Calculated properties

Task: estimate the GGA-PBEsol result for CdGa2SiO6 in R3.
Answer: volume per atom 9.9 Å^3/atom

Q: What does PET-OMat-S (machine-learned potential) give for PbSiGe2 in Amm2 (+1.6% uniaxial strain along [100])?
A: The volume per atom is 27.4 Å^3/atom.

Task: estimate the GGA-PBEsol result for Ce3Co2Zn2 in C2/m (at 9 GPa).
Answer: volume per atom 17.1 Å^3/atom

Task: estimate the SevenNet-0 (machine-learned potential) result for barium gallate in Pnma.
Answer: volume per atom 13.2 Å^3/atom

Task: estimate the GGA-PBEsol result for SrMg2SnGe in I4mm.
Answer: volume per atom 25.2 Å^3/atom

Q: What does SevenNet-l3i5 (machine-learned potential) give for SnGe3Se3Te in Amm2 (+1% biaxial strain in the (100) plane)?
A: The volume per atom is 26.2 Å^3/atom.

Task: estimate the PET-OMAD-S (machine-learned potential) result for orthorhombic lanthanum cuprate (+1% biaxial strain in the (001) plane) (remark: doubtful: it relaxed to a cell whose proportions differ from the given one's by over 8%).
Answer: volume per atom 14.1 Å^3/atom
Measurements on unstrained La2CuO4 (Cmce) find a volume of 13.58 Å³/atom (diffraction).

Q: What does r2SCAN+rVV10 give for germania in C2/m?
A: The volume per atom is 21.1 Å^3/atom.
As measured, GeO2 (P42/mnm) has a volume of 9.26 Å³/atom (diffraction).

Task: estimate the r²SCAN result for Hf2CS MAX phase (-3% biaxial strain in the (0001) plane).
Answer: volume per atom 14.2 Å^3/atom

Task: estimate the PET-MAD-S 1.6 (machine-learned potential) result for Mg3Cu2Zn2P4 in P-3m1 (-0.8% uniaxial strain along [11-20]).
Answer: volume per atom 16.2 Å^3/atom

Q: What does HSE give for PtSc2SnO6 in R3?
A: The volume per atom is 12.2 Å^3/atom.

Q: What does PET-MAD-S 1.6 (machine-learned potential) give for In3BAl2Sb6 in Pmm2?
A: The volume per atom is 29.8 Å^3/atom.

Q: What does MACE-MPA-0 (machine-learned potential) give for ScIrFeB2 in I-4m2?
A: The volume per atom is 11.4 Å^3/atom.

Task: estimate the CHGNet 0.3.0+D3(BJ) (machine-learned potential) result for arsenic selenide in Pnma.
Answer: volume per atom 23.2 Å^3/atom
In experiments on As2Se3 (P21/c), the volume is 25.62 Å³/atom (diffraction).

Q: What does GGA-PBEsol give for Ga4NP2As in Pmm2?
A: The volume per atom is 18.1 Å^3/atom.

Task: estimate the SevenNet-l3i5 (machine-learned potential) result for Ga2Al4As5P in P3m1.
Answer: volume per atom 23.1 Å^3/atom